How well do first-principles methods describe α-S?

### Density
| source | value | notes |
|---|---|---|
| HSE06+D3 | 2.17 g/cm³ | calculated |
| r²SCAN+rVV10 | 2.12 g/cm³ | calculated |
| experiment | 2.06 g/cm³ | specific gravity |
| experiment | 2.07 g/cm³ | S8 molecular solid, 298 K |
| experiment | 2.08 g/cm³ | orthorhombic F, 298 K |

### Volume
| source | value | notes |
|---|---|---|
| r²SCAN+rVV10 | 25.08 Å³/atom | calculated |
| HSE06+D3 | 24.48 Å³/atom | calculated |
| experiment | 25.78 Å³/atom | diffraction |
| experiment | 25.32 Å³/atom | diffraction |

### Band gap
| source | value | notes |
|---|---|---|
| r²SCAN+rVV10 | 2.22 eV | calculated |
| HSE06+D3 | 3.08 eV | calculated |
| HSE06 hybrid DFT | 3.00 eV | calculated |
| experiment | 2.5 eV | - |
| experiment | 2.65 eV | 298 K |

### Cohesive energy
| source | value | notes |
|---|---|---|
| r²SCAN+rVV10 | 3.08 eV/atom | calculated |
| experiment | 2.85 eV per atom | orthorhombic |
| experiment | 277 kJ/mol, or 2.871 eV per atom | sublimation enthalpy to atoms at 298 K |
| experiment | 279 kJ/mol, or 2.89 eV per atom | enthalpy of atomization |
| experiment | 2.86 eV per atom | 0 K |